Ba2PbHfO6 [R-3]
functional: DFT-PBEsol
density: 8.43 g/cm³

CaPbCu2Te3 [Pnma]
functional: r²SCAN+rVV10
magnetic moment: 0.00 μB per atom

silver copper sulfide [Cmcm]
functional: DFT-HSE06
calculated least direct gap: 1.11 eV
expt.: AgCuS (room-temperature orthorhombic (beta), Cmc21): band gap = 0.9 eV (optical diffuse reflectance)

SnGeO3 [R-3]
functional: r²SCAN+rVV10
magnetic moment: 0.00 μB per atom

K<sub>2</sub>Li<sub>3</sub>InO<sub>4</sub> [P-1], temperature: 300
functional: Boltzmann equation in PET-MAD, on a structure that the potential relaxed and DFT didn't
mean lattice thermal conductivity at 300 K by the Boltzmann equation in a learned potential: 1.38 W/(m K)
lattice thermal conductivity in its best direction at 300 K by the Boltzmann equation in a learned potential: 1.82 W/(m K)
lattice thermal conductivity in its worst direction at 300 K by the Boltzmann equation in a learned potential: 1.01 W/(m K)
ratio of the best direction's lattice thermal conductivity to the worst's at 300 K by the Boltzmann equation in a learned potential: 1.80
mean lattice thermal conductivity with one isotope of each element at 300 K by the Boltzmann equation in a learned potential: 1.38 W/(m K)
mean width of the phonons, as a share of their frequency, at 300 K by the Boltzmann equation in a learned potential: 6.4 %

CaPtN [P4/mmm]
functional: r²SCAN+rVV10, from the optical spectrum
plasma energy of the free electrons: 5.75 eV

thallium antimony sulfide [R-3m]
functional: DFT-HSE06
volume: 26.0 Å³ per atom
expt.: TlSbS2 (P-1): volume = 26.66 Å³/atom (diffraction)

TiSnF<sub>6</sub> [R-3]
functional: r²SCAN+rVV10
volume: 12.4 Å³ per atom